Calculated properties

At the rev-vdW-DF2 level, Ge3BiGaTe6 (R3m, rhombohedral) ((0001)-plane biaxial strain: +1.2%) shows a volume of 29.1 Å³/atom.
At the DFT (PBE) level, ScInAl2O6 (R3, rhombohedral) shows a volume of 10.6 Å³/atom.
Experiment gives unstrained TaCo3 (Pm-3m) a volume of 12.36 Å³/atom (diffraction). At the EAM (force field) level, L12 TaCo3 (Pm-3m) (-1.5% biaxial strain in the (111) plane) shows a volume of 12.1 Å³/atom.
According to DFT (PBE), Nb6PtAu (Pm-3, cubic) has a volume of 17.6 Å³/atom.
At the BLYP level, Ni4AuCuSn2 (R-3m, rhombohedral) ((10-10)-plane biaxial strain: -3.6%) shows a volume of 15.0 Å³/atom.
According to rigid-ion Morse (force field), ordered Ge0.5Si0.5O2 (Immm, orthorhombic) has a volume of 8.9 Å³/atom.
Experimentally, In (I4/mmm) has a volume of 26.14 Å³/atom (diffraction). According to SCAN, In (Pm-3m, cubic) has a volume of 27.6 Å³/atom.
At the DFT (PBE) level, Co8GeSi7 (Pm) shows a volume of 11.9 Å³/atom.
When Ta2O5 (Pmmm) is measured, the volume is 12.73 Å³/atom (diffraction). At the WC level, Ta2O5 (Cmmm, orthorhombic) (input structure in space group P2/m) shows a volume of 13.8 Å³/atom.
According to PET-OMAD-S (machine-learned potential), β-V2N (P-31m) (-0.5% uniaxial strain along [11-20]) has a volume of 10.1 Å³/atom.
Experiment gives Pb2Au (I4/mcm) a volume of 25.13 Å³/atom (diffraction). At the PET-MAD-S 1.6 (machine-learned potential) level, Pb2Au (I4/mcm, tetragonal) shows a volume of 26.5 Å³/atom.
At the DFT (PBEsol) level, CaAl2Pb2 (P-3m1, trigonal) shows a volume of 26.8 Å³/atom.
According to DFT-LDA, KBaZrNbO6 (F-43m, cubic) ((001)-plane biaxial strain: +1.6%) has a volume of 13.6 Å³/atom.
As measured, SiO2 (P3221) has a volume of 12.56 Å³/atom (298 K, diffraction). According to revPBE+D3(BJ), SiO2 (Ima2) has a volume of 17.4 Å³/atom.
According to DFT-LDA, HfWC2 (R-3m, rhombohedral) has a volume of 10.9 Å³/atom.
At the DFT-LDA level, WAsI (P-6m2, hexagonal) shows a volume of 20.7 Å³/atom.